La4Pb3 (I-43d): calculated and measured properties

Volume: calculated: PBEsol 33.24 Å³/atom; PBE 35.07 Å³/atom; r2SCAN+rVV10 34.32 Å³/atom; WC 33.6 Å³/atom; MACE-MPA-0 (machine-learned potential) 34.6 Å³/atom; r²SCAN 34.96 Å³/atom; PET-OMat-S (machine-learned potential) 34.94 Å³/atom | experiment: 33.81 Å³/atom (diffraction)
Formation energy: calculated: r2SCAN+rVV10 -0.839 eV/atom; r²SCAN -0.848 eV/atom; PET-OMat-S (machine-learned potential) -0.636 eV/atom; MACE-MPA-0 (machine-learned potential) -0.636 eV/atom; WC -0.626 eV/atom; PBEsol -0.644 eV/atom; PBE -0.628 eV/atom | experiment: -489.1 kJ/mol, or -0.7242 eV/atom (formation enthalpy, 300 K, direct isoperibol calorimetry); -489 kJ/mol, or -0.724 eV per atom (formation enthalpy, give or take 0.022, at 300 K, by direct isoperibol calorimetry)
Lattice constant a: calculated: r²SCAN 9.924 Å; PBEsol 9.764 Å | experiment: 9.819 Å (diffraction)